First-principles data

Formula & Symmetry & System & Theory & Remark & Result & observed \\
\hline
TaRuFe4 & No. 216 & - & HSE & - & net moment 2.11 μB/atom & - \\
Cu3AlNi2 & P3m1 & - & GGA-PBEsol & - & elastic constant C13 106.9 GPa; elastic constant C33 315.8 GPa; elastic constant C44 59.02 GPa; largest spin moment on one atom 0.278 μB; Poisson's ratio (Hill average) 0.329; longitudinal speed of sound in a polycrystal 5.617 km/s & - \\
Mo2MnVPt4 & No. 65 & - & SevenNet-l3i5 (machine-learned potential) & - & energy of formation -0.39 eV/atom & - \\
SrMnIrP2 & I-4m2 & - & PET-OMat-S (machine-learned potential) & - & volume 18.1 Å³/atom & - \\
SrAgSi3 & I4mm & -1.2% biaxial strain in the (110) plane & r2SCAN+D3(BJ) & - & volume 19.1 Å³/atom & - \\
InAl2BP4 & No. 160 & - & sX-LDA & - & calculated band gap 0.38 eV & - \\
Mg3Ta2NbPt6 & No. 65 & - & MS-PBEl & - & energy of formation -0.80 eV/atom & - \\
CrCl3 & No. 167 & - & r2SCANh & - & calculated band gap 2.70 eV & CrCl3 (monoclinic layered, C2/m): optical gap 3.1 eV (optical transmission) \\
HfZr5Rh4Cu2 & I4mm & +1.5% biaxial strain in the (110) plane & r²SCAN & - & lattice constant a 4.649 Å; lattice constant c 19.52 Å; density 9.243 g/cm³; mean distance to the nearest neighbour 2.816 Å; shortest distance from Cu to its first shell of neighbours 2.787 Å; longest distance from Cu to its first shell of neighbours 3.348 Å & - \\
Ti2Sn3C5 & No. 160 & - & DFT-LDA & doubtful: it includes the strain energy of another functional's geometry & energy of formation 0.43 eV/atom & - \\
AlB4N5 & No. 160 & biaxially strained by +0.5% in the (0001) plane & GGA-PBEsol & without LO-TO splitting & top optical phonon 1242 cm-1 & - \\
Sr3Ti2SnO9 & P-3m1 & -3.6% uniaxial strain along [11-20], other dimensions held & GGA-PBEsol & - & lowest optical phonon at the zone centre (negative if imaginary) -71.60 cm⁻¹; mean electronic relative permittivity 5.285; long-wavelength refractive index (mean over directions) 2.299 & - \\